DFT results

| crystal | symmetry | case | method | remark | atomic volume [Å^3/atom] | measured |
|---|---|---|---|---|---|---|
| La2CoO4 | I4/mmm | +1.2% (001) biaxial strain | GGA-PBEsol | - | 13.0 | unstrained La2CoO4 (Cmce): volume = 13.50 Å³/atom (diffraction) |
| MgCoO2 | R-3m | - | PET-OMat-S (machine-learned potential) | - | 9.7 | - |
| Hf4WSi5 | R-3m | P = 3 GPa | PW91 | - | 18.2 | - |
| TaVWN3 | Amm2 | +1.2% uniaxial strain along [001] | PET-OMat-S (machine-learned potential) | - | 10.1 | - |
| K2Na2OI2 | I4/mmm | - | SevenNet-l3i5+D3(BJ) (machine-learned potential) | - | 30.3 | - |
| TlBPAs | R3m | -3% (11-20) biaxial strain | GGA-PBEsol | - | 19.1 | - |
| MgZnO2 | P3m1 | - | rigid-ion Morse (force field) | - | 11.8 | - |
| SiO2 | Ima2 | - | rigid-ion Morse (force field) | doubtful: it relaxed to a cell whose proportions differ from the given one's by over 8% | 19.0 | SiO2 (P3121): volume = 12.62 Å³/atom (diffraction) |
| WTeMo2O12 | Cm | -1% (001) biaxial strain | GGA-PBEsol | - | 13.6 | - |
| KCrV2O7 | P2/c | - | PBE+U | - | 12.8 | - |
| Pb2Si3C3Sn2 | R3m | - | PET-OMat-S (machine-learned potential) | - | 18.6 | - |
| AgInSe2 | I4/mcm | - | DFT-LDA | - | 21.6 | AgInSe2 (I-42d): volume = 27.27 Å³/atom (diffraction) |
| PbZrO3 | P4mm | - | GGA-PBEsol | - | 14.4 | PbZrO3 (Pbam): volume = 14.27 Å³/atom (100 K, diffraction) |
| Hf2Si2SeS | P4mm | uniaxially strained by +1.5% along [001] | GGA-PBE | - | 17.8 | - |
| Tl4AgScH8 | Cmmm | - | PET-MAD-S 1.6 (machine-learned potential) | - | 16.8 | - |
| Bi-IV | Cmce | - | PET-OMat-S (machine-learned potential) | - | 32.4 | Bi (R-3m): volume = 35.39 Å³/atom (diffraction) |
| Na2TeCl3Br3 | R3m | - | GGA-PBEsol | doubtful | 31.1 | - |
| SnAlS2F | P4/mmm | - | DFT-LDA | - | 16.5 | - |
| ordered Cu3Sn0.5Ge0.5 | Pmm2 | uniaxially strained by +1.6% along [010] | PET-MAD-S 1.6 (machine-learned potential) | - | 13.2 | - |
| TiMoS3Se | P3m1 | - | DFT-LDA | - | 17.9 | - |
| CuSn | P6/mmm | +2.4% biaxial strain in the (0001) plane | SevenNet-0 (machine-learned potential) | - | 19.8 | unstrained CuSn (P63/mmc): volume = 19.33 Å³/atom (diffraction) |
| IrNi2Cu2Al5 | Cm | - | GGA-PBE | - | 13.9 | - |
| orthorhombic Ba2In2O5 | - | uniaxially strained by -1.5% along [100] | PET-MAD-S 1.6 (machine-learned potential) | - | 17.0 | unstrained Ba2In2O5 (Ima2): volume = 16.97 Å³/atom (diffraction) |
| LuOI | P4/nmm | +1% (001) biaxial strain | PBE+D3(BJ) | - | 22.8 | unstrained LuOI (P4/nmm): volume = 22.80 Å³/atom (293 K, diffraction) |